Crystal & Space group & System & Method & Remark & Result & experiment \\
\hline
CV2 & P-3m1 & Y substituting for V, 1 in 18 & PET-OMAD-S (machine-learned potential) & - & substitution energy 2.66 eV & - \\
Pt4S3Se3Te2 & No. 8 & - & r2SCAN+SOC & doubtful: it includes the strain energy of another functional's geometry & formation energy -0.39 eV per atom & - \\
NbPd14Au intermetallic & No. 123 & neutral Nb-on-Pd antisite (NbPd) (site 2 of 5), 32-atom supercell & r2SCAN meta-GGA & - & density of states within about 0.4 eV of the Fermi level 0.869 states/eV per atom & - \\
NbMo8 & I4/mmm & - & DFT (PBEsol) & - & density of states within about 0.4 eV of the Fermi level 0.618 states/eV per atom & - \\
TaAu5 intermetallic & No. 123 & neutral Au vacancy (VAu) (site 2 of 3), gold-rich, 24 atoms/cell & r2SCAN meta-GGA & - & formation energy 0.65 eV & - \\
B2 RuAl & Pm-3m & Li substituting for Al, 1 in 16 & DFT (PBEsol) & - & substitution energy 2.53 eV & - \\
GeSi7 & No. 121 & neutral F interstitial defect (F_i), 32-atom supercell & rVV10 & - & calculated widest gap near the Fermi level 0.525 eV; calculated gap between filled and empty levels 0.000 eV & - \\
HfTeH2 & No. 160 & - & rMS-RPBEl & - & calculated widest gap near the Fermi level 0.439 eV; calculated gap between filled and empty levels 0.439 eV & - \\
NiTl2OsO6 (nickel thallium osmium oxide) & No. 225 & Ga substitutional on Ni (GaNi), 1/4 substitution & r2SCAN meta-GGA & not the ground state & substitution energy -1.67 eV & - \\
(110)-oriented BiCuSF2 surface & No. 63 & 3.7-Å-thick slab & HISS+SOC & - & calculated smallest direct gap 3.758 eV & - \\
MoNbS2Se2 & - & Te substitutional on S (TeS) (next to 1 Mo and 2 Nb) in a sheet, 1/12 substitution & WC & doubtful & work function 5.58 eV & - \\
Mn3Ni intermetallic & No. 139 & - & AM05 & doubtful: the cell isn't fully relaxed & magnetic moment 0.25 μB per atom & - \\
RhAg2F8 (rhodium silver fluoride) & No. 12 & (100)-oriented surface, 14.5-Å-thick slab & DFT (PBEsol) & - & work function 7.02 eV & - \\
Mg2Al3InTe8 (magnesium aluminum indium telluride) & No. 6 & - & PET-OMAD-S (machine-learned potential) & - & shear modulus (Hill average) 13.22 GPa; Young's modulus (Hill average) 34.23 GPa; highest zone-centre vibration of the computed cell 334.8 cm⁻¹; energy of mixing from MgAl2Te4 and MgIn2Te4 in the Ama2 structure 3.195 meV/atom; Poisson's ratio (Hill average) 0.295; longitudinal speed of sound in a polycrystal 3.125 km/s & - \\
CuBS2 & No. 122 & As substitutional on Cu (AsCu), 1/10 substitution & HSE06 hybrid DFT & - & calculated widest gap near the Fermi level 1.637 eV; calculated gap between filled and empty levels 1.637 eV & undoped CuBS2 (I-42d): band gap = 3.61 eV (powder, UV-Vis diffuse reflectance) \\
Rb2LiCrI6 (rubidium lithium chromium iodide) & - & (10-10)-oriented slab, film thickness ~14 Å, plane indexed on the ordered lattice, Br replacing the outermost I atoms & SOGGA & - & ionization energy 5.09 eV & - \\